Simulation summary

formula	space group	case	method	remark	calculated band gap [eV]	expt.
AgIrS2	No. 166	fixed NaIrS2 cell	HSE	-	1.40	-
CdAlAsS	No. 160	-	r²SCAN	-	1.75	-
ordered NiSn1.25Ge0.75	No. 215	+2.4% [001] uniaxial strain	HISS	-	0.00	-
NaScPb2O6	No. 146	+0.5% equibiaxial strain in (10-10)	HLE17	-	1.22	-
TiWCoCu	No. 47	+2% [001] uniaxial strain	HISS	-	0.00	-
PbGe3Si	No. 44	-1.5% [010] uniaxial strain	HSE	-	0.00	-
BiGaSb2S6	No. 160	-	LDA	-	0.00	-
NaCaLuH6	P-6	-1.5% biaxial strain in the (0001) plane, other dimensions held	AK13	-	4.97	-
Ba3Y4O9	No. 146	-	r²SCAN	-	4.25	band gap 5.59 eV (powder, diffuse reflectance)
InB3N4	No. 8	+1% equibiaxial strain in (001)	GW (G0W0@r²SCAN)	-	1.87	-
Sr6SeSTe4	No. 12	-	PBE0	-	3.13	-
ordered Cs2S0.5Se0.5	No. 123	-	evGW@r²SCAN	-	3.90	-
Ta5Pt	Cmmm	-	BEEF-vdW	-	0.00	-
TaMoB2	No. 5	-	HSE	-	0.00	-
KAgO2	No. 15	-	HSEsol+SOC	-	3.01	-
Sr2HfO4	Pbam	-	HSE	-	5.00	-
Mg2CdZnO4	No. 115	+1% equibiaxial strain in (001)	r²SCAN	-	1.84	-
Zr5S2Se6Te2	P3m1	-	HSE	-	0.00	-
Mn2CoNi	No. 119	-	HSE	-	0.00	-
LaMnFePb2	No. 119	-	LAK	not the ground state	0.00	-
Cs3TlCl4	No. 139	-	HSE	-	4.97	-
ordered Sn2.5Ge1.5C	No. 8	-	GGA-PBEsol	-	0.00	-
stannite Cu2HgSiTe4	-	+1.6% [100] uniaxial strain	evGW0@r²SCAN	-	0.42	-
Pt2Ge	No. 194	fixed Ni2Ge cell	GGA-PBEsol	-	0.00	-
NaMgCuSe2	P2/c	-	rev-vdW-DF2	-	1.96	-
Ba4N2HCl	No. 166	-	HSE	-	1.99	-
Al3B2P5	R3m	-	HSE	-	1.63	-
LuMgNO	No. 123	+3% equibiaxial strain in (110)	r²SCAN	-	1.29	-
Hg4ZnSSe4	No. 160	-	SCAN	-	0.00	-
Lu2SSeH2	No. 164	-	WC	-	1.82	-
Ba3Mg2Zn	No. 123	-	HSE	-	0.00	-
CsVSSe2	No. 2	-	LDA	-	0.00	-